ZrWGe2 (space group Pmmn) | GGA-PBE | near-Fermi-level density of states (DOS, window half-width ≈ 0.4 eV): 0.516 states/eV per atom
cubic lanthanum aluminate, uniaxial strain ∥ [111]: -3% | LDA | mean atomic volume: 10.3 Å³/atom; vs measured: unstrained LaAlO3 (Pm-3m): volume = 11.11 Å³/atom (diffraction)
NaCu2NiF7 (space group C2/c) | r²SCAN | net magnetic moment μ: 0.00 μB/atom
ordered Si0.5Sn0.5 (space group C2/m) | GGA-PBEsol | mean atomic volume: 26.7 Å³/atom
ordered Zr0.5Ti0.5BiBr, 2D sheet | LDA | near-Fermi-level density of states (DOS, window half-width ≈ 0.2 eV): 0.637 states/eV per atom | maximum spin magnetic moment on a single atom: 0.000 μ_B
Ba2ScNbO6 (space group Pmm2) | GGA-PBE | formation energy: -3.07 eV per atom
InGa2P3 (space group P3m1) | LDA | formation energy: -0.32 eV per atom
SnCl5, 2D sheet | optB86b-vdW (remark: doubtful: it includes the strain energy of another functional's geometry) | formation energy: -0.46 eV per atom
WSeTe (space group P-3m1), -1% biaxial strain in the (0001) plane | r²SCAN+D3(BJ) | E_strain: 2.947 meV atom⁻¹ | average of the two in-plane principal stresses (tension taken as positive): -2.036 GPa
ordered Sn0.5Ge0.5 (space group F-43m) | PET-OMat-S (machine-learned potential) | G_VRH: 27.12 GPa | isotropic Young's modulus in the Voigt–Reuss–Hill (VRH) scheme: 67.35 GPa | C11: 67.76 GPa | C12: 31.29 GPa | C44: 35.39 GPa
In3PAsSb (space group P3m1) | GGA-PBEsol | a: 4.355 Å | unit cell dimension c: 10.71 Å | D_calc: 5.401 g/cm^3 | mean NN distance: 2.622 Å
La2ScTiO6 (space group Fm-3m) | r²SCAN | formation energy: -3.60 eV per atom
W2MoReS8 (space group Imm2), uniaxial strain ∥ [100]: -3.6% | PBE+D3(BJ) | mean atomic volume: 16.9 Å³/atom
rock-salt scandium nitride | SCAN | mean atomic volume: 11.3 Å³/atom; vs measured: volume = 11.39 Å³/atom (diffraction)
Ni4Mn3Al (space group Im-3m) | MACE-MPA-0 (machine-learned potential) | formation energy: -0.23 eV per atom
ScTe (space group P63/mmc), -1.5% uniaxial strain along [11-20] | r²SCAN | mean atomic volume: 25.4 Å³/atom; vs measured: unstrained ScTe (P63/mmc): volume = 24.71 Å³/atom (293 K, diffraction)
InScAl2Sb4 (space group Pmm2) | revPBE | mean atomic volume: 34.1 Å³/atom
Na5LiSe6 (space group P-62m) | GGA-PBEsol (remark: doubtful: the k-mesh, or the interpolation on it, may be too coarse) | near-Fermi-level density of states (DOS, window half-width ≈ 0.4 eV): 0.288 states/eV per atom
zirconium nitride (ZrN) (space group P63/mmc), (0001) in-plane biaxial strain of -1% | LDA (remark: doubtful) | avg. Fermi velocity v_F: 4.679 10⁵ m/s
Ga2O2Se (space group I4/mmm) | LDA (remark: without LO-TO splitting) | ω_max(Γ): 659 1/cm
AgGa3 (space group Cmmm) | SevenNet-l3i5 (machine-learned potential) (remark: doubtful: it relaxed to a cell whose proportions differ from the given one's by over 8%) | formation energy: 0.05 eV per atom
SiS2-type beryllium chloride | HSE06@PBE | calculated smallest direct gap: 8.154 eV
Zn4S2SeTe (space group P1), P1 order with 58% unlike pairs | GGA-PBEsol | average electron effective mass: 0.11 m0
GeSb2S4 (space group R3m) | rVV10 (remark: doubtful: the gap is so narrow that the bands may be inverted) | average electron effective mass: 3.15 m0